Calculated properties

HSE06+D3(BJ) predicts that ordered HgSe₀.₇₅S₀.₂₅ (Cc, No. 9) has a threshold energy for strong absorption (10 per micrometer) of 2.819 eV, a refractive index at a wavelength of 589 nm of 3.178, an optical extinction coefficient at a wavelength of 589 nm of 0.012, a refractive index at a wavelength of 193 nm of 1.504 and an optical extinction coefficient at a wavelength of 193 nm of 2.104.

PBEsol predicts that C2 Ga2 Nb5 Ti1 (Amm2, No. 38) has an electronic DOS in a window of about ±0.2 eV centered on the Fermi energy of 0.484 states/eV per atom, a G_VRH of 101.8 GPa, a Young's modulus E in the Hill approximation of 261.1 GPa, a ν (Hill average) of 0.283, a vL (polycrystal) of 6.579 km/s and a transverse wave speed cT in a polycrystalline solid of 3.619 km/s.

PBEsol gives Li1 N3 (R3̄m, No. 166) (remark: doubtful: the cell is unstable against strain in DFT) a C11 of 58.29 GPa, a C12 of 19.12 GPa, a C13 of 17.57 GPa, a C33 of 165.8 GPa and a C44 of -15.59 GPa.

SevenNet-l3i5 (machine-learned potential) predicts that Hg6S2SeTe3 (P3m1) (remark: without LO-TO splitting) has a highest optical phonon frequency at Γ of 223 cm-1.

MEAM (force field) predicts that Mg1 Y2 (I4/mmm, No. 139) (+0.75% biaxial strain parallel to (100)) has an E(ε) − E(0) of 0.585 meV per atom and a mean in-plane stress σ∥ (positive = tensile) of 0.431 GPa.

AM05 predicts that Ga1 La1 (Pm3̄m, No. 221) has a computed energy gap of 0.00 eV.

r²SCAN+D3(BJ) predicts that Hf2SnS5Te (P3m1) (+4.5% biaxial strain in the (0001) plane) has an E(ε) − E(0) of 42.00 meV per atom and a mean in-plane stress σ∥ (positive = tensile) of 5.941 GPa.

PBEsol predicts that SrPb2Te3 (P-3m1) (remark: without LO-TO splitting) has a highest optical phonon frequency at Γ of 136 cm-1.

optB88-vdW predicts that Sb2Se2Te (R-3m) (at 2 GPa) (remark: doubtful: the gap is so narrow that the bands may be crossed or inverted) has a computed energy gap of 0.10 eV.

rev-vdW-DF2 predicts that TiS2 (R-3m) has a mean atomic volume of 20.5 Å3/atom. As measured, TiS2 (C2/m) has a volume of 39.12 Å³/atom (diffraction).

PBEsol gives Au2 Bi1 Sn1 (Amm2, No. 38) a total energy with respect to the Pmmn-ordered phase of 21.01 meV per atom.

rMS-RPBEl gives Se4 Sn3 Te2 Zn3 (C2/m, No. 12) (remark: doubtful: it includes the strain energy of another functional's geometry) a heat of formation of -0.17 eV/atom.